hexagonal La2O3 (space group P-3m1, No. 164), +2% uniaxial deformation along [1-100]
functional: PET-MAD-S 1.6 (machine-learned potential)
volume: 16.4 Å³ per atom
observed: unstrained La2O3 (Ia-3): volume 18.62 Å³/atom (diffraction)

Fe1 Mn1 Ni2 (space group Imm2, No. 44)
functional: MEAM (force field)
volume: 11.6 Å³ per atom

MgZnO2 (space group P3m1), P3m1 order with 33% unlike pairs
functional: MACE-MPA-0 (machine-learned potential)
volume: 12.3 Å³ per atom

ordered CdS0.5Se0.5 (space group P-4m2, No. 115)
functional: PET-OMat-S (machine-learned potential)
volume: 28.0 Å³ per atom

Ge2Sb2Te5 (space group Cm), +3% biaxial strain in the (001) plane
functional: rev-vdW-DF2
volume: 33.7 Å³ per atom

Bi1 O6 Pb2 Ta1 (space group P4/mmm, No. 123)
functional: r2SCAN
volume: 15.3 Å³ per atom

PbZn5STe5 (space group P3m1)
functional: LDA
volume: 27.6 Å³ per atom

Ho4NiCd (space group F-43m)
functional: PBE
volume: 25.2 Å³ per atom

C1 Ge4 (space group I-4m2, No. 119)
functional: PBEsol
volume: 18.4 Å³ per atom

Ge-II
functional: revPBE+D3(BJ)
volume: 18.2 Å³ per atom
observed: Ge (Fd-3m): volume 22.64 Å³/atom (298 K, diffraction)

Cr1 Cs2 F6 Na1 (space group Fm-3m, No. 225)
functional: LAK
volume: 16.3 Å³ per atom
observed: Cr1 Cs2 F6 Na1 (R-3m): volume 17.06 Å³/atom (diffraction)

Al2 As5 In4 Sb1 (space group Cm, No. 8), (100) biaxial strain, ε = -2%
functional: PET-OMAD-S (machine-learned potential)
volume: 26.6 Å³ per atom

FeCo3 (space group P4/mmm), +1% biaxial strain in the (001) plane
functional: PBEsol
volume: 10.7 Å³ per atom

K1 La1 O6 Ti2 (space group Amm2, No. 38)
functional: MACE-MPA-0 (machine-learned potential)
volume: 12.3 Å³ per atom

ZrGa2-type TiAl2
functional: EAM (force field)
volume: 17.1 Å³ per atom
observed: volume 16.09 Å³/atom (diffraction)

H2 Nb1 Sc1 (space group Pmmm, No. 47), +2.4% uniaxial deformation along [100]
functional: PBEsol
volume: 11.4 Å³ per atom